Calculated properties

wurtzite CdSe in No. 186 by GGA-PBEsol → bulk modulus 52 GPa [experiment: bulk modulus 55 GPa]
cadmium antimonide (CdSb) in No. 61 by B3LYP → bulk modulus 35 GPa
rhombohedral Bi2Se3 in R-3m by GGA-PBE → bulk modulus 11 GPa [experiment: bulk modulus 53 GPa (rhombohedral tetradymite, 300 K, high-pressure powder XRD)]
Bi4Si3O12 in I-43d by optB88-vdW → bulk modulus 68 GPa
chromium oxide (Cr2O3) in No. 167 by optB86b-vdW → bulk modulus 215 GPa [experiment: bulk modulus 234 GPa (eskolaite, single crystal, 298 K, adiabatic)]
calcite-type CMnO3 by LAK, Reuss's bound, as under hydrostatic pressure → bulk modulus 108 GPa [experiment: bulk modulus 108 GPa (compression equation of state)]
beta-GaLiO2 by SCAN → bulk modulus 106 GPa
alpha-Bi by HSE06+D3, on the crystal relaxed again in that (remark: relaxed again to a volume 8% smaller than its ground state's) → bulk modulus 46 GPa [experiment: bulk modulus 31 GPa (polycrystal)]
epsilon-FeSi by OFR2 → bulk modulus 240 GPa [experiment: bulk modulus 173 GPa (B20, ultrasonic spectroscopy)]
bismuth manganese telluride (Bi2MnTe4) in No. 166 by vdW-DF2, Reuss's bound, as under hydrostatic pressure → bulk modulus 23 GPa
Ca3Cr2O12Si3 in No. 230 by rVV10 → bulk modulus 150 GPa [experiment: bulk modulus 162 GPa (uvarovite, adiabatic)]
beta-HPd by r2SCAN0 → bulk modulus 195 GPa [experiment: bulk modulus 187 GPa (polycrystal, X-ray diffraction in a diamond anvil cell)]